Computed values

Experiment gives unstrained MoS2 (R3m) a volume of 17.73 Å³/atom (diffraction). Within r2SCAN+D3(BJ), rhombohedral MoS2 (-1.5% uniaxial strain along [11-20]) is found to have a mean atomic volume of 18 A^3/atom.
Zr2HfC3 (P3m1) (+1.6% biaxial strain in the (0001) plane) was studied in SevenNet-l3i5 (machine-learned potential), where its wavenumber of the lowest-lying optical phonon at the Brillouin zone centre (negative if imaginary) equals 80.15 cm-1.
Within DFT (r2SCAN), AgCuMgCa3 (I4/mmm) is found to have a crystal density of 3.341 g/cm3, a nearest-neighbor distance averaged over all atoms of 3.182 angstrom, a lattice constant a of 5.095 angstrom, a c lattice constant of 24.19 angstrom, an Ag–neighbour distance averaged over the 8 closest atoms of 3.129 angstrom and a Cu–neighbour distance averaged over the 8 closest atoms of 3.130 angstrom.
Within optB88-vdW, Pt2Sc3Mg (P4/mmm) is found to have a formation energy per atom of -0.9 eV/atom.